{"formula": "GaGeAsSe", "sg": "P3m1, trigonal", "xc": "r2SCAN+rVV10", "V/N [Å^3/atom]": 24.4}
{"formula": "SrAu2S2", "sg": "I41/amd", "xc": "r2SCAN+rVV10", "V/N [Å^3/atom]": 23.7}
{"formula": "Ca2AsI", "sg": "R-3m, rhombohedral", "xc": "r2SCAN+rVV10", "V/N [Å^3/atom]": 30.4, "expt.": "volume 31.10 Å³/atom (diffraction)"}
{"formula": "Bi2MgO4", "sg": "C2/m, monoclinic", "xc": "DFT (r2SCAN)", "V/N [Å^3/atom]": 15.0}
{"formula": "ErB2C2", "sg": "P4/mbm", "xc": "DFT (r2SCAN)", "V/N [Å^3/atom]": 9.9, "expt.": "volume 9.97 Å³/atom (diffraction)"}
{"formula": "Y3IrAl3Si2", "sg": "P-62m, hexagonal", "xc": "DFT (r2SCAN)", "V/N [Å^3/atom]": 19.3}
{"formula": "Sr3SeS2", "sg": "P-3m1, trigonal", "xc": "r2SCAN+rVV10", "V/N [Å^3/atom]": 28.2}
{"formula": "Mg3SeS2", "sg": "Cc", "xc": "DFT (r2SCAN)", "V/N [Å^3/atom]": 23.8}